Simulation summary

Compound & Symmetry & System & Functional & Remark & Result & expt. \\
\hline
Th$_{6}$PdC$_{4}$ & Cmcm & - & r²SCAN & - & bulk modulus 106 GPa & - \\
La$_{3}$Mg$_{2}$TaO$_{9}$ & P2$_{1}$/c & - & HSE & - & net magnetic moment 0.0 μB/atom & - \\
Hf2CN & R-3m & - & r²SCAN & - & formation energy -1.6 eV/atom & - \\
YMgO & Cmce & - & r2SCAN, from the optical spectrum & - & plasma energy of the free electrons 2.35 eV & - \\
PdCrTiO$_{6}$ & P4$_{2}$nm & - & r2SCAN+U & - & net magnetic moment 0.2 μB/atom & - \\
Ga2GeSe & I-42d & - & r2SCAN+rVV10 & - & lattice thermal conductivity along a at 300 K by the Boltzmann equation in r2SCAN 10.75 W/(m K); lattice thermal conductivity along b at 300 K by the Boltzmann equation in r2SCAN 10.75 W/(m K); lattice thermal conductivity along c at 300 K by the Boltzmann equation in r2SCAN 10.23 W/(m K); free path beyond which half of the heat is carried at 300 K by the Boltzmann equation in r2SCAN 92.6 nm; mean lattice thermal conductivity with one isotope of each element at 300 K by the Boltzmann equation in r2SCAN 10.86 W/(m K); share of the heat-carrying phonons' scattering that is by four-phonon collisions at 300 K by the Boltzmann equation in r2SCAN 10.7 % & - \\
TiGe2O6 & C2/c & - & r²SCAN & - & lattice thermal conductivity in its best direction at 300 K by the Boltzmann equation in r2SCAN 4.86 W/(m K) & - \\
Bi4O7 & P-1 & - & HSE & - & computed band gap 2.2 eV & band gap 1.89 eV (optical gap quoted from earlier work) \\
SrBiO$_{2}$I & Cmcm & - & perturbation theory (r2SCAN) & - & electronic permittivity, as AMSET was given it 4.6 & - \\
(10$\bar{1}$2) La$_{3}$Bi$_{2}$Se surface & P$\bar{3}$m1 & - & r²SCAN & - & surface energy 0.5 J/m2 & - \\
Sc$_{7}$In$_{3}$N$_{2}$ & Cmmm & - & r²SCAN & - & volume 19 Å³/atom & - \\
příbramite (CuSbSe2) & Pnma & - & r2SCAN+rVV10 & - & bulk modulus 49 GPa & - \\
(100) Sr$_{3}$TiTa$_{4}$O$_{15}$ surface & Pc & - & r²SCAN & - & surface energy 1.2 J/m2 & - \\
SiTe2 & I-42d & (213) surface & r2SCAN+rVV10 & may be polar & surface energy 0.6 J/m2 & - \\
KAlSb$_{4}$ & Pnma & start: r²SCAN & GW (G₀W₀@r2SCAN) & - & computed band gap 0.9 eV & - \\
KYTe2 & R-3m & (10-14) surface & r²SCAN & - & surface energy 0.3 J/m2 & - \\